wurtz-kesterite Ag₂ZnSiS₄ / HSE06 / theoretical lowest direct bandgap: 3.04 eV / ρ_calc: 4.29 g/cm³ / E_compound − E_competing phases: -20 meV atom⁻¹; vs experiment: optical gap = 3.28 eV (at an unstated temperature, by diffuse reflectance spectroscopy), density = 4.366 g/cm³ (monoclinic, calculated from X-ray cell)
La2ZnO4 (Pnma) / HSE06 / theoretical lowest direct bandgap: 4.40 eV / ρ_calc: 5.60 g/cm³ / E_compound − E_competing phases: 36 meV atom⁻¹
MgAl2GeN4 (I-42m) / HSE06 / theoretical lowest direct bandgap: 4.71 eV / theoretical band gap with SOC: 4.70 eV
Li2MnSnSe4 (Pc) / HSE06 / theoretical lowest direct bandgap: 2.58 eV / theoretical band gap with SOC: 2.52 eV; vs experiment: Li2MnSnSe4 (orthorhombic): band gap = 2.03 eV
Cu₂HgGeTe₂Se₂ (C2) / HSE06 / theoretical lowest direct bandgap: 0.42 eV
KGaSb₄ (Pnma) / HSE06 / theoretical lowest direct bandgap: 0.82 eV / ρ_calc: 4.93 g/cm³ / E_compound − E_competing phases: -39 meV atom⁻¹
CuIn3Sb2Te2 (P-4m2) / HSE06 / theoretical lowest direct bandgap: 0.56 eV
aragonite (calcium carbonate) / HSE06 / theoretical lowest direct bandgap: 6.22 eV
CuAlTeSe (Cc) / HSEsol / theoretical lowest direct bandgap: 2.21 eV / ρ_calc: 5.16 g/cm³ / E_compound − E_competing phases: 15 meV atom⁻¹
wurtzite-stannite Cu₂MgSiS₄ / HSE06 / theoretical lowest direct bandgap: 3.07 eV; vs experiment: band gap = 3.2 eV (powder, UV/Vis/NIR diffuse reflectance)
AgIn₂AsSe₂ (I4̄m2) / HSE06 / theoretical lowest direct bandgap: 0.54 eV
Mg2CdSe3 (Cmc21) / r2SCANh / theoretical lowest direct bandgap: 3.11 eV / ρ_calc: 4.08 g/cm³ / E_compound − E_competing phases: 1 meV atom⁻¹
InAlO₃ (P6₃/mmc) / HSEsol / theoretical lowest direct bandgap: 4.51 eV / theoretical band gap with SOC: 4.17 eV / ρ_calc: 5.94 g/cm³ / E_compound − E_competing phases: 38 meV atom⁻¹
CuHg₂InSe₄ (I4̄) / HSE06 / theoretical lowest direct bandgap: 0.28 eV / ρ_calc: 6.87 g/cm³ / E_compound − E_competing phases: 0 meV atom⁻¹
dolomite-type barium titanium borate / HSE06 / theoretical lowest direct bandgap: 4.36 eV / ρ_calc: 4.16 g/cm³ / E_compound − E_competing phases: 1 meV atom⁻¹
Ba₂MgCoCr₂F₁₄ (C2/c) / r2SCAN+U / theoretical lowest direct bandgap: 3.80 eV
GeSiO₃ (R3̄) / HSE06+D3 / theoretical lowest direct bandgap: 3.16 eV / ρ_calc: 4.01 g/cm³ / E_compound − E_competing phases: 775 meV atom⁻¹
Zn₂As₂O₇ (zinc pyroarsenate) (C2/c) / HSE06 / theoretical lowest direct bandgap: 4.17 eV / theoretical band gap with SOC: 4.17 eV
CuMg₂GaS₄ (I4̄2m) / HSE06 / theoretical lowest direct bandgap: 2.98 eV / ρ_calc: 3.09 g/cm³ / E_compound − E_competing phases: 25 meV atom⁻¹
AuSiP (R3m) / HSE06+D3 / theoretical lowest direct bandgap: 1.43 eV / ρ_calc: 7.29 g/cm³ / E_compound − E_competing phases: -44 meV atom⁻¹
SiTe (silicon monotelluride) (Pnma) / HSE06 / theoretical lowest direct bandgap: 0.35 eV
rock salt lead selenide / HSE06 / theoretical lowest direct bandgap: 0.72 eV / theoretical band gap with SOC: 0.15 eV; vs experiment: smallest direct gap = 0.29 eV (rocksalt, 300 K), band gap = 0.27 eV (powder, diffuse reflectance)
Cs2KMoCl6 (Fm-3m) / HSE06 / theoretical lowest direct bandgap: 3.75 eV / ρ_calc: 3.14 g/cm³ / E_compound − E_competing phases: -11 meV atom⁻¹
CaNb₃O₆ (Immm) / HSE06 / theoretical lowest direct bandgap: 0.49 eV
CsLuCdTe₃ (Cmcm) / HSE06 / theoretical lowest direct bandgap: 2.30 eV
Mg₂AsN₃ (Cmc2₁) / HSE06 / theoretical lowest direct bandgap: 4.29 eV / ρ_calc: 3.85 g/cm³ / E_compound − E_competing phases: -87 meV atom⁻¹
Ba₂CdTe₃ (Pnma) / HSE06 / theoretical lowest direct bandgap: 2.16 eV
spinel Lu₂MgS₄ / HSE06 / theoretical lowest direct bandgap: 2.88 eV
BaPbO3 (Imma) / B3LYP / theoretical lowest direct bandgap: 0.82 eV / theoretical band gap with SOC: 0.80 eV / ρ_calc: 8.05 g/cm³ / E_compound − E_competing phases: 0 meV atom⁻¹; vs experiment: BaPbO3 (perovskite, Pm-3m): density = 8.3 g/cm³
ScSbS₃ (Pnma) / HSE06+D3 / theoretical lowest direct bandgap: 2.12 eV / ρ_calc: 4.02 g/cm³ / E_compound − E_competing phases: -1 meV atom⁻¹
Ag2HgSiTe2Se2 (C2) / r2SCANh / theoretical lowest direct bandgap: 1.30 eV / theoretical band gap with SOC: 1.17 eV / ρ_calc: 6.21 g/cm³ / E_compound − E_competing phases: 57 meV atom⁻¹
LiAsO₃ (lithium metaarsenate) (R3c), without spin polarization / HSE06 / theoretical lowest direct bandgap: 3.63 eV / ρ_calc: 5.13 g/cm³; vs experiment: LiAsO3 (C2/c): density = 3.66 g/cm³ (single crystal, pycnometry)